Q: What does DFT-r2SCAN give for La$_{3}$Ni$_{4}$Ga$_{4}$(110) surface [No. 217]?
A: The vacuum work function is 2.58 eV.

Q: What does r²SCAN+rVV10 give for Ge3As2Se6 [R-3m]?
A: The elongation of the Wulff shape is 1, the flatness of the minimum-surface-energy crystal shape is 1.85, the area fraction of the dominant facet family in the Wulff shape is 45 %, the Wulff-averaged surface energy is 0.26 J m⁻², the formation energy at a particle size of 5 nm is -0.083 eV atom⁻¹ and the sphericity (Wulff construction) is 0.86.

Q: What does r²SCANh give for Y$_{2}$TiSnO$_{7}$ [No. 74]?
A: The magnetization M is 0.00 μB/atom.

Q: What does DFT-HSE06 give for CuIn2AsTe2 [Imm2]?
A: The computed minimum vertical gap between the valence and conduction bands is 0.52 eV and the computed band-gap energy (incl. SOC) is 0.36 eV.

Task: estimate the r²SCAN+rVV10 result for MgMoN$_{2}$ [No. 194].
Answer: average volume per atom 9.6 Å³ per atom
Experimentally, it has a volume of 9.68 Å³/atom (298 K, diffraction).

Q: What does r²SCAN+rVV10 give for BaErAuTe$_{3}$ [No. 63]?
A: The average volume per atom is 31.2 Å³ per atom.

Task: estimate the derived from HSE06, and from the study of doping limits (r²SCAN+rVV10, against HSE06's band edges) result for Sr$_{2}$Ca$_{2}$As$_{2}$O [No. 139].
Answer: energy span from the hole-doping limit to the electron-doping limit 3.09 eV

Q: What does DFT-HSE06 give for Cu$_{2}$InAlSe$_{3}$S [No. 1]?
A: The magnetization M is 0.00 μB/atom.

Task: estimate the DFT (LDA) result for Zr$_{3}$GaO(132) surface [No. 63].
Answer: vacuum work function 3.82 eV

Q: What does DFT-r2SCAN give for LiRh$_{2}$Bi(221) surface [No. 225]?
A: The vacuum work function is 3.89 eV.

Q: What does r²SCAN+rVV10 give for the (150) surface of AgPtAsS2 [Cmc21]?
A: The E$_{surf}$ is 0.88 J m⁻².

Q: What does DFT-HSE06 give for In$_{6}$WO$_{12}$ [No. 148] (carriers: electrons)?
A: The minimum vertical separation between the two lowest conduction bands near the CBM (HSE06, up to 5 eV) is 0.85 eV.

Q: What does r²SCAN+rVV10 give for magnesium cyanamide (MgCN$_{2}$) [No. 166]?
A: The elongation of the Wulff shape is 1.77, the flatness of the minimum-surface-energy crystal shape is 1, the area fraction of the dominant facet family in the Wulff shape is 100 %, the Wulff-averaged surface energy is 0.69 J m⁻², the formation energy at a particle size of 5 nm is -0.719 eV atom⁻¹ and the sphericity (Wulff construction) is 0.757.

Q: What does r²SCAN+rVV10 give for CdSnBiSb [No. 160]?
A: The shear modulus is 9 GPa and the tensile modulus is 25 GPa.

Q: What does DFT-r2SCAN give for Ce2Mo2C3 [C2/m]?
A: The magnetization M is 0.00 μB/atom.

Q: What does DFT-r2SCAN give for a (100) slab of palladium diselenide (PdSe$_{2}$) [No. 205]?
A: The E$_{surf}$ is 0.26 J m⁻².

Q: What does the study of a defect (r²SCAN+rVV10, along one configuration coordinate) give for a Ni$_{Co}$ center in BiCoC$_{3}$O$_{3}$ [No. 141]?
A: The defect luminescence FWHM at 300 K is 0.37 eV and the defect Huang-Rhys factor S is 5.1.

Q: What does DFT-r2SCAN give for Mn$_{2}$VGe(331) surface [No. 225]?
A: The E$_{surf}$ is 1.64 J m⁻².

Task: estimate the DFT-r2SCAN result for LaNiAu$_{2}$ [No. 63].
Answer: average formation energy E$_{f}$ for a vacancy set 0.92 eV

Task: estimate the DFT-r2SCAN result for Sc$_{4}$ZrN$_{5}$(010) surface [No. 71] (remark: on (010), nearest to N and Sc).
Answer: r2SCAN activation energy for dissociation of adsorbed NH$_{3}$ 0.60 eV, dissociative chemisorption energy of NH$_{3}$ with fragments on neighbouring sites at the r²SCAN level -0.30 eV and energy of the NH$_{3}$ dissociation transition state with the r2SCAN functional -0.07 eV

Task: estimate the DFT-r2SCAN result for the (10-10) surface of Mn3Ir [P63/mmc].
Answer: vacuum work function 4.35 eV

Q: What does DFT-HSE06 give for InSn$_{2}$Br$_{5}$ [No. 140]?
A: The computed energy gap is 2.80 eV.

Q: What does r²SCAN+U give for Ca$_{8}$La$_{8}$Mn$_{7}$Fe$_{8}$NbO$_{48}$ [No. 1]?
A: The magnetization M is 0.68 μB/atom.

Task: estimate the DFT-PBEsol result for LiMgPtAl [F-43m].
Answer: average volume per atom 14.8 Å³ per atom